DFT results

[DFT (PBE)] monoclinic GeNiPdSi in #6: density of states within about 0.4 eV of the Fermi energy = 0.278 states/eV per atom
[DFT (PBE)] C15 Ir2Y: density of states within about 0.4 eV of the Fermi energy = 0.711 states/eV per atom
[DFT (PBE)] orthorhombic NbSi2Ti in #71: density of states within about 0.4 eV of the Fermi energy = 0.523 states/eV per atom
[DFT (PBEsol)] monoclinic Ag2InSn in #10, periodic 1/1 multilayer: density of states within about 0.4 eV of the Fermi energy = 0.338 states/eV per atom
[DFT (r2SCAN)] monoclinic CoNi2PdPt in #6, periodic 1/1 multilayer: density of states within about 0.4 eV of the Fermi energy = 0.957 states/eV per atom, spin polarization near E_F = -65.96 %, highest spin moment of any atom = 2.028 μB
[DFT (PBEsol)] face-centered cubic lanthanum metal: density of states within about 0.4 eV of the Fermi energy = 1.612 states/eV per atom, Drude plasma energy ħω_p averaged over directions = 5.868 eV, directionally averaged resistivity–mean free path product = 7.266 10⁻¹⁶ Ω m²
[r2SCAN+rVV10] Ir2Cu3Ni3 in P2/c, 2 + 2 superlattice: density of states within about 0.4 eV of the Fermi energy = 0.893 states/eV per atom, spin polarization near E_F = -41.96 %, highest spin moment of any atom = 0.797 μB
[DFT (PBE)] tetragonal Al2CuNi2RuTi2 in #99, periodic 1/1 multilayer: density of states within about 0.4 eV of the Fermi energy = 0.631 states/eV per atom, spin polarization near E_F = 7.85 %, highest spin moment of any atom = 0.288 μB
[DFT (PBEsol)] rhombohedral CPb2Si in #160: density of states within about 0.4 eV of the Fermi energy = 0.232 states/eV per atom
[DFT (r2SCAN)] orthorhombic CoMnNi2Pd2Pt2 in #47, periodic 1/1 multilayer: density of states within about 0.4 eV of the Fermi energy = 0.681 states/eV per atom, spin polarization near E_F = -44.15 %, highest spin moment of any atom = 3.948 μB
[DFT-LDA] Ga4Sb3P in P-43m: density of states within about 0.4 eV of the Fermi energy = 0.037 states/eV per atom
[DFT (PBE)] AuSn2Sb2 in Aea2, 1 + 1 superlattice (remark: doubtful): density of states within about 0.4 eV of the Fermi energy = 0.485 states/eV per atom
[DFT (PBEsol)] TaNbVC2 in R3m: density of states within about 0.4 eV of the Fermi energy = 0.417 states/eV per atom
[revPBE] tetragonal Al2NbRu4Ti in #123, periodic 2/2 multilayer (remark: doubtful: the k-mesh, or the interpolation on it, may be too coarse): density of states within about 0.4 eV of the Fermi energy = 0.441 states/eV per atom
[DFT-LDA] orthorhombic FeNiPdPt in #47: density of states within about 0.4 eV of the Fermi energy = 1.079 states/eV per atom, spin polarization near E_F = -47.21 %, highest spin moment of any atom = 3.120 μB
[DFT (PBEsol)] fcc Ir in Fm-3m: density of states within about 0.4 eV of the Fermi energy = 0.932 states/eV per atom, Drude plasma energy ħω_p averaged over directions = 10.68 eV, directionally averaged resistivity–mean free path product = 3.680 10⁻¹⁶ Ω m² [measured: Ir (Fm-3m): product of resistivity and mean free path = 3.8 10⁻¹⁶ Ω m² (film, 295 K, by Fuchs' model, Fuchs-Sondheimer fit of resistivity against thickness)]